Computed values

| Crystal | Symmetry | measured | Theory | Mean atomic volume [A^3/atom] |
|---|---|---|---|---|
| TaS | Cm | - | PBEsol | 15.9 |
| TiHfSb | I4/mmm, No. 139 | - | PET-MAD-S 1.6 (machine-learned potential) | 20.8 |
| RhPt | Pm-3m, No. 221 | - | SCAN | 14.5 |
| Sc2AsS | R-3m | - | LAK | 19.7 |
| SrMgTe2 | R-3m | - | PET-OMAD-S (machine-learned potential) | 30.5 |
| NiMoF6 | R-3, No. 148 | - | r2SCAN | 12.6 |
| 3R-MoS2 | R3m | volume = 17.61 Å³/atom (diffraction) | PET-OMat-S+D3(BJ) (machine-learned potential) | 17.5 |
| ordered Ba0.5Ca0.5ZnAg | P-3m1, No. 164 | - | PBEsol | 24.3 |